Computed values

Within G0W0 for the filled bands (from r2SCAN, with r2SCAN's spin-orbit coupling), monoclinic K2Hg3F8 [No. 12] is found to have a computed band gap by G0W0 of 5.20 eV, a computed excess of G0W0's gap over the width of the top valence bands of 4.29 eV, a width of the top group of valence bands by G0W0 of 0.91 eV, a computed excess of G0W0's gap over the outer core band's depth of -6.89 eV, a depth of the outer core band under the valence top by G0W0 of 12.10 eV and an empty range above the outer core band of 6.23 eV. Within r2SCAN+rVV10, clinometaborite (metaboric acid) is found to have a volume of 8.4 Å³ per atom. When HBO2 (P21/c) is measured, the volume is 8.87 Å³/atom (diffraction). Within r²SCAN, tetragonal FeBe3 [No. 139] (spin-restricted) is found to have a shear modulus of 155 GPa and a Young's modulus of 360 GPa. Mg7Pt2Au2 [Imm2] was studied in the RPA on a reaction (on r2SCAN's orbitals), where its energy to give off solid Mg by the RPA equals 0.17 eV per Mg atom. Within PBEsol, Sb(SH)S [Pnma] (compare: mixture) is found to have a volume in PBEsol of 19.89 Å³ per atom and a formation energy in PBEsol of -0.265 eV per atom. A (110)-oriented surface of orthorhombic strontium tetraborate [No. 31] was studied in r²SCAN, where its surface energy equals 1.09 J/m². Within r²SCAN, orthorhombic V2RuB2 [No. 65] is found to have an energy of formation of -0.72 eV per atom. Within r2SCAN+D4, a (11-2)-oriented surface of monoclinic C6O3N6 [No. 4] is found to have a surface energy of 0.14 J/m². Within the RPA on the spins' coupling (on r2SCAN+U's orbitals), Na2MoF6 [P-31m] (remark: too small to rank the orders) is found to have a lead of parallel spins by the RPA of 0.0 meV per magnetic atom. The (112) surface of MnFePd6 [P4/mmm] was studied in r²SCAN, where its surface energy equals 1.60 J/m². trigonal Ca6N3H2Br [No. 164] was studied in r²SCAN, where its shear modulus equals 41 GPa and its Young's modulus equals 98 GPa. SmEuIr4 [F-43m] was studied in r²SCAN, where its energy of formation equals -0.71 eV per atom. L12-ordered CoPt3 was studied in r²SCAN, where its bulk modulus equals 243 GPa. Within r2SCAN+rVV10, monoclinic CuC3N4H5S [No. 14] is found to have a density of 2.26 g/cm³, an energy above competing phases of 279 meV/atom and a cohesive energy of 4.33 eV/atom. tetragonal Sr2Ca2P2O [No. 139] was studied in diffusion Monte Carlo on cohesion (with LDA's fixed nodes), where its cohesive energy by diffusion Monte Carlo equals 4.25 eV per atom. A (001)-oriented surface of arsenopyrite-type RuSbTe was studied in r²SCAN, where its work function equals 4.90 eV. tetragonal calcium hexafluorophosphate [No. 115] was studied in derived from diffusion Monte Carlo on cohesion (with LDA's fixed nodes) and from the RPA on formation and cohesion (on r2SCAN's orbitals), where its shortfall of the RPA's cohesive energy equals 0.30 eV per atom. Ti3FeAs2 [P-4m2] was studied in r²SCAN, where its volume equals 15.1 Å³ per atom. orthorhombic potassium ruthenate [No. 62] was studied in r²SCAN, where its density equals 3.22 g/cm³, its energy above competing phases equals 33 meV/atom and its cohesive energy equals 4.23 eV/atom. Within r²SCAN, a (331)-oriented surface of cubic VCoSb [No. 216] is found to have a surface energy of 1.39 J/m². A (100)-oriented surface of tetragonal Rb2AsCl5 [No. 107] was studied in r2SCAN+rVV10, where its surface energy equals 0.22 J/m². A (010)-oriented surface of orthorhombic KZrS2F [No. 62] was studied in r2SCAN+rVV10, where its surface energy equals 0.35 J/m². Within PBEsol, monoclinic ordered V3W1.5Mo0.5 [No. 11] is found to have a density of 11.38 g/cm³, an energy above competing phases of 5 meV/atom and a states at Fermi level of 1.09 per eV per atom. tetragonal Zr4TaAl3 [No. 140] was studied in r²SCAN, where its energy of formation equals -0.41 eV per atom.